DFT results

We ran r2SCAN on ZnTeO4 [Pbcn] (remark: without LO-TO splitting) and found that its ω_max(Γ) is 779 cm^-1.
We ran r2SCAN on Ho2CuB4O10 [P21/c] (remark: without LO-TO splitting) and found that its ω_max(Γ) is 1121 cm^-1.
When orthorhombic AlAsO₄ [Cmmm] is calculated with r2SCAN (remark: without LO-TO splitting), the ω_max(Γ) is 855 cm^-1.
We ran r2SCAN on tetragonal ordered In₀.₅Ga₀.₅S [I4/mcm] (remark: without LO-TO splitting) and found that its ω_max(Γ) is 397 cm^-1.
We ran r2SCAN on trigonal BiGeSbO₆ [P312] (remark: without LO-TO splitting) and found that its ω_max(Γ) is 694 cm^-1.
We ran r²SCAN+U on orthorhombic Co₂FeF₈ [Fmm2] (remark: has imaginary modes; without LO-TO splitting) and found that its ω_max(Γ) is 572 cm^-1.
We ran r2SCAN on BaGaNbO5 [C2/c] (remark: has imaginary modes; without LO-TO splitting) and found that its ω_max(Γ) is 869 cm^-1.
When AgZn2GaSe4 [Pm] is calculated with r2SCAN (remark: without LO-TO splitting), the ω_max(Γ) is 275 cm^-1.
We ran r2SCAN on tetragonal Ba₂CaCu₂ZnO₆ [P4/mmm] (remark: without LO-TO splitting) and found that its ω_max(Γ) is 785 cm^-1.
We ran r2SCAN on orthorhombic TlAgSe [Pnma] (remark: without LO-TO splitting) and found that its ω_max(Γ) is 155 cm^-1.
We ran r2SCAN on HgF2 [Fm-3m] (remark: without LO-TO splitting) and found that its ω_max(Γ) is 243 cm^-1.
We ran r²SCAN+U on monoclinic GeVO₂ [C2/m] (remark: has imaginary modes; without LO-TO splitting) and found that its ω_max(Γ) is 576 cm^-1.
We ran r2SCAN on MgCoGe [P4/nmm] (remark: without LO-TO splitting) and found that its ω_max(Γ) is 299 cm^-1.
When trigonal Ba₃Zn₃(TeO₆)(PO₄)₂ [P321] is calculated with r2SCAN (remark: without LO-TO splitting), the ω_max(Γ) is 1064 cm^-1.
When orthorhombic Ca(HF₂)₂ [Fddd] is calculated with r2SCAN (remark: without LO-TO splitting), the ω_max(Γ) is 1486 cm^-1.
We ran r2SCAN on HoSeF [Pnma] (remark: without LO-TO splitting) and found that its ω_max(Γ) is 475 cm^-1.
When tetragonal K₂MgSnTe₄ [I4̄2m] is calculated with r²SCAN+rVV10 (remark: without LO-TO splitting), the ω_max(Γ) is 255 cm^-1.
We ran r²SCAN+rVV10 on orthorhombic La₃AlTe₆ [Cmc2₁] (remark: without LO-TO splitting) and found that its ω_max(Γ) is 322 cm^-1.
When brookite TiO₂ is calculated with r2SCAN (remark: without LO-TO splitting), the ω_max(Γ) is 861 cm^-1. Experimentally, TiO2 (P42/mnm) has a highest zone-centre phonon of 828 cm⁻¹ (300 K, polarised Raman).
When trigonal ordered MgTe₀.₈Se₀.₂ [P3m1] is calculated with r²SCAN+rVV10 (remark: without LO-TO splitting), the ω_max(Γ) is 317 cm^-1.
We ran r2SCAN on monoclinic Gd2O3 [C2/m] (remark: without LO-TO splitting) and found that its ω_max(Γ) is 588 cm^-1. In the lab, Gd2O3 (Ia-3) shows a highest zone-centre phonon of 569 cm⁻¹ (powder, Raman).
We ran r2SCAN on tetragonal Ag₆MgS₄ [P4₂/nmc] (remark: has imaginary modes; without LO-TO splitting) and found that its ω_max(Γ) is 387 cm^-1.
We ran r²SCAN+rVV10 on monoclinic C₉H₇NO₄Zn [C2/c] (remark: without LO-TO splitting) and found that its ω_max(Γ) is 3182 cm^-1.
We ran r²SCAN+U on rhombohedral Mn₂FeNbO₆ [R3] (remark: without LO-TO splitting) and found that its ω_max(Γ) is 756 cm^-1.